Within r²SCAN, CsTaTe3 [P63/mmc] is found to have a volume of 37.5 Å³ per atom.
HfGe2SiO8 [Pm] (-1.6% biaxial strain in the (001) plane) was studied in r2SCANh, where its calculated smallest direct gap equals 3.499 eV.
Within PBEsol, Li8PbO6 [R-3] (-1% biaxial strain in the (11-20) plane) is found to have a volume of 9.1 Å³ per atom. Experiment gives unstrained Li8PbO6 (R-3) a volume of 9.24 Å³/atom (diffraction).
Within LDA, a 2D slab of VReS2Se2 (on the lattice of MoReS2Se2) (remark: doubtful) is found to have an ionization potential of 5.73 eV.
Within GW (G0W0 from PBEsol), GaAlN2 [Pmn21] is found to have a calculated smallest direct gap of 4.119 eV.
MoAl12 [Im-3] was studied in MACE-MPA-0 (machine-learned potential), where its volume equals 16.4 Å³ per atom.
cubic BAs [F-43m] (-0.5% biaxial strain in the (001) plane) was studied in PBE, where its density equals 5.135 g/cm³, its mean distance to the nearest neighbour equals 2.080 Å, its shortest distance from B to its first shell of neighbours equals 2.080 Å, its longest distance from B to its first shell of neighbours equals 2.080 Å and its strain normal to the (001) plane equals 0.243 %. Experiment gives unstrained BAs (zincblende, F-43m) a density of 5.22 g/cm³ (300 K).
Within PBE, TiC [P63/mmc] (on the lattice of TiN) is found to have a density of states at the Fermi level of 0.250 states/eV per atom.
Ba2CrMnO6 [P-3m1] (-1% biaxial strain in the (0001) plane) was studied in PET-OMat-S (machine-learned potential), where its volume equals 14.2 Å³ per atom.
Ga5AlSbAs5 [Pm] was studied in LDA (remark: doubtful: it includes the strain energy of another functional's geometry), where its formation energy equals -0.26 eV per atom.
bcc Pd was studied in AM05, where its density of states within about 0.2 eV of the Fermi level equals 1.256 states/eV per atom and its mean Fermi velocity equals 4.798 10⁵ m/s.
Within LDA, SnWS4 [P2/m] (remark: doubtful: it includes the strain energy of another functional's geometry) is found to have a formation energy of -0.55 eV per atom.